Computed values

LDA predicts that monoclinic Rb4H2O2BrCl (Pm) has a mean atomic volume of 22.6 Å^3/atom.
r²SCAN gives orthorhombic TaSi (Pnma) (-1% uniaxial strain along [001]) a min. optical phonon freq. at Γ (imag. as negative) of 103.9 cm^-1.
r2SCAN+SOC gives In4GaAsSb4 (Imm2) a theoretical E_g of 0.00 eV.
MEAM (force field) gives cubic aluminium nitride (Fm-3m) (+0.5% biaxial strain in the (001) plane) a strain energy E_s of 0.684 meV atom⁻¹ and an average in-plane stress (σ_xx + σ_yy)/2 (tensile > 0) of 2.524 GPa.
PBEsol predicts that monoclinic TaNbWSi6 (P2) has a bulk elastic modulus of 205 GPa.
HSE06 gives CdRhF6 (R-3) (on the lattice of HgRhF6) a magnetic moment per atom of 0.12 μ_B/atom.
r²SCAN predicts that trigonal NbTi5C6 (P-3m1) (+3% uniaxial strain along [0001]) (remark: without LO-TO splitting) has a top zone-centre optical mode of 715 cm^-1.
HSE06 predicts that monoclinic strontium monoaluminate (C2) (-0.75% biaxial strain in the (010) plane) has a theoretical E_g of 5.95 eV. In experiments on unstrained SrAl2O4 (P21), the band gap is 6.5 eV.
vdW-DF2 gives tetragonal CaPd2Zn2 (I4/mmm) a theoretical E_g of 0.00 eV.
SevenNet-0 (machine-learned potential) predicts that tetragonal CaAu2AlS4 (I-42m) has an E_f of -0.84 eV per atom.
r2SCAN+SOC predicts that Ba2Ag6SnPb (Amm2) (remark: doubtful: it includes the strain energy of another functional's geometry) has a formation energy referenced to the I4mm phases of BaAg3Sn and BaAg3Pb of -1.165 meV atom⁻¹.
r²SCAN predicts that tetragonal Ba3In2O6 (I4/mmm) (+1% uniaxial strain along [110]) has a lattice parameter along the a axis of 4.219 Å, a unit cell dimension c of 21.59 Å, a crystal density of 6.374 g/cc, an average nearest-neighbour interatomic distance of 2.254 Å, a smallest first-neighbour distance of barium of 2.561 Å and a maximum first-shell bond length around barium of 2.783 Å. In experiments on unstrained Ba3In2O6 (I4/mmm), a = 4.187, c = 21.704 Å (diffraction).
RPA@r2SCAN gives hexagonal HfGe (P63/mmc) (started as wurtzite) an E_f of -0.20 eV per atom.
PBEsol predicts that orthorhombic MgHfN2 (Pnma) has a mean atomic volume of 12.8 Å^3/atom.
PBEsol predicts that orthorhombic ZrMoW2N2 (Amm2) (remark: without LO-TO splitting) has a top zone-centre optical mode of 734 cm^-1.
PBEsol predicts that trigonal CaLaNi2As2 (P-3m1) has an E_f of -0.97 eV per atom.
HSE06 predicts that orthorhombic TlCuHfSe3 (Cmcm) has a theoretical minimum direct energy gap of 1.179 eV.
r²SCAN gives monoclinic vanadium diphosphide (C2/m) (on the lattice of WP2) an average nearest-neighbour interatomic distance of 2.415 Å and a mean distance d_avg of the 11 nearest atoms from the V site of 2.669 Å.
HSE06 gives tetragonal Ni2CuGa4 (I4/mmm) a bulk elastic modulus of 130 GPa.
r²SCAN predicts that tetragonal CuZn2WAs4 (I-42m) (remark: without LO-TO splitting) has a top zone-centre optical mode of 267 cm^-1.
r²SCAN predicts that tetragonal Mg6In2O (P4/mmm) has a mean atomic volume of 19.1 Å^3/atom.
r2SCAN+D3(BJ) predicts that monoclinic Li2GaScO4 (P2/m) has a mean atomic volume of 9.3 Å^3/atom.
SevenNet-0+D3(BJ) (machine-learned potential) gives tetragonal LiSr2PO (P4/mmm) (remark: without LO-TO splitting) a top zone-centre optical mode of 420 cm^-1.
r²SCAN gives trigonal Al6N4PAs (P3m1) (on the lattice of Ga6N4PAs) (remark: doubtful: the result may have an error that comes from the set-up or the analysis) an average distance from the Al site to the atoms in its nearest-neighbour shell of 2.070 Å.